First-principles data

Calculations on BST 50/50 (space group Fm-3m) (r2SCAN-optimized structure) with DD-r2SCANH with spin-orbit coupling yield a calculated minimum vertical gap between the valence and conduction bands of 3.61 eV. Experiment gives BaSrTi2O6 (alloy, Pm-3m) a smallest direct gap of 3.96 eV (film, optical transmittance).
Calculations on Zn3P2S8 (space group P-4n2) (on the r2SCAN structure) with G0W0 from r2SCAN yield a calculated E<sub>g</sub> of 4.12 eV. Experiment gives it a band gap of 3.12 eV (optical).
With r2SCAN+rVV10, we obtain for γ-CuTi-type TiAg an atomic volume of 16.9 Å³ per atom. Experiment gives TiAg (P4/mmm) a volume of 17.17 Å³/atom (diffraction).
With PBE, we obtain for LBO (LBO) an atomic volume of 9.2 Å³ per atom. In experiments on it, the volume is 8.90 Å³/atom (293 K, diffraction).
With vdW-DF2, we obtain for chalcopyrite CuInSe2 (space group I-42d) a bulk modulus B of 42 GPa. In the lab, CuInSe2 (I-42d) shows a bulk modulus of 72 GPa (X-ray diffraction in a diamond anvil cell).
Calculations on Ag<sub>2</sub>GeS<sub>3</sub> (space group Cmc2<sub>1</sub>) with r2SCANh yield a calculated E<sub>g</sub> of 1.65 eV. In experiments on it, the optical gap is 2.04 eV (extrapolated as for an indirect gap, at an unstated temperature, by diffuse reflectance, on a polycrystalline sample).
With r2SCAN+D4, we obtain for L12 FePt<sub>3</sub> (space group Pm-3m) an atomic volume of 14.5 Å³ per atom. As measured, it has a volume of 14.42 Å³/atom (diffraction).
Calculations on Cs<sub>2</sub>HgSn<sub>3</sub>S<sub>8</sub> (space group P2<sub>1</sub>2<sub>1</sub>2<sub>1</sub>) with HSE06, corrected for spin-orbit coupling yield a formation energy of -0.70 eV atom⁻¹.
Calculations on manganese thiophosphate (space group C2/m) with PBE yield a length of lattice vector a of 6.060 Å, a lattice constant b of 10.498 Å, a unit-cell edge length c of 7.739 Å and a lattice angle β of 105.29 °. As measured, it has a = 6.077, b = 10.55, c = 6.805 Å (monoclinic layered, powder XRD, on the paper's own axes).
With SCAN, we obtain for Heusler Rh<sub>2</sub>MnGe a length of lattice vector a of 6.011 Å. In the lab, it shows a = 5.993 Å (L21, 298 K).
With SCAN, we obtain for 1T-ZrSe2 (space group P-3m1) a length of lattice vector a of 3.804 Å and a unit-cell edge length c of 6.361 Å. In experiments on it, a = 3.798, c = 6.192 Å (hexagonal).
With r2SCAN0, we obtain for La<sub>4</sub>Cu<sub>6</sub>MnS<sub>10</sub> (space group P-1) a spin magnetic moment of Mn of 4.50 μB.
Calculations on CaSnO3 (space group Pnma) with vdW-DF2 yield a shear modulus (isotropic average) of 72.1 GPa, a Young's modulus (isotropic average) of 183 GPa, an isotropic Poisson ratio ν of 0.266, a c<sub>11</sub> of 247 GPa, a c<sub>12</sub> of 79.1 GPa and a c<sub>13</sub> of 88.9 GPa. Experimentally, it has a shear modulus of 88 GPa (powder, ultrasonic interferometry).
With PBEsol, we obtain for perovskite YTiO<sub>3</sub> a spin magnetic moment of Ti of 0.60 μB. As measured, it has an ordered moment of 0.77 μB (powder, for Ti, low temperature, neutron diffraction).
Calculations on fluorite-type AuIn<sub>2</sub> with r2SCAN+D3 yield a formation energy of -0.30 eV atom⁻¹. In the lab, it shows a formation enthalpy of -18 kcal/mol (298.15 K).
Calculations on rock-salt ytterbium(II) sulfide with vdW-DF3-opt2 yield a c<sub>33</sub> of 189 GPa, a c<sub>44</sub> of 39.3 GPa and a c<sub>66</sub> of 39.3 GPa.